Simulation summary

At the PBE level, Cd2SeSO8 [Pm, No. 6] shows a cell length a of 4.994 Å, a b-axis length of 6.613 Å and a lattice parameter c of 5.014 Å.

According to SevenNet-l3i5 (machine-learned potential), the (111) face of awaruite (FeNi3) (4.0 Å slab) has a specific surface energy of 1.71 J/m^2.

According to PBE0@PBE, a (010)-oriented In2GaAlAs3P surface [Cm, No. 8] (10.3 Å slab) has a conduction band minimum below the vacuum level of 3.69 eV.

According to PBEsol, a neutral Nb vacancy in GaNb4Se8 [F-43m] (26-atom cell) has a mean outward relaxation of the nearest neighbours around the defect of -0.013 Å and a maximum host-atom displacement of 0.159 Å.

According to PBE, the (10-10) surface of TiS [P63/mmc] (8.3 Å film) has a DOS within ~0.2 eV of EF of 1.099 states/eV per atom.

At the PBE level, a B atom occupying a Si lattice site (site 3 of 5) in Ge3Si5 [P3m1, No. 156] (on 1 of 20 sublattice sites) (remark: doubtful: it includes the strain energy of another functional's geometry) shows an energy of substitution of 0.82 eV.

At the HSE06@PBE level, a (11-20)-oriented Ga3AlN4 surface [P3m1, No. 156] (6.3 Å slab) shows a computed smallest direct gap of 3.326 eV. When Ga3AlN4 (alloy, P63mc) is measured, the band gap is 3.95 eV (film, 106 nm, 300 K, spectroscopic ellipsometry).

At the PBE level, a N atom occupying an O lattice site (10-fold site) in HfZrO4 [P-4m2, No. 115] (3.12% N-doped) shows a net spin magnetic moment per cell of 1 Bohr magnetons and a maximum local spin moment of 0.511 Bohr magnetons.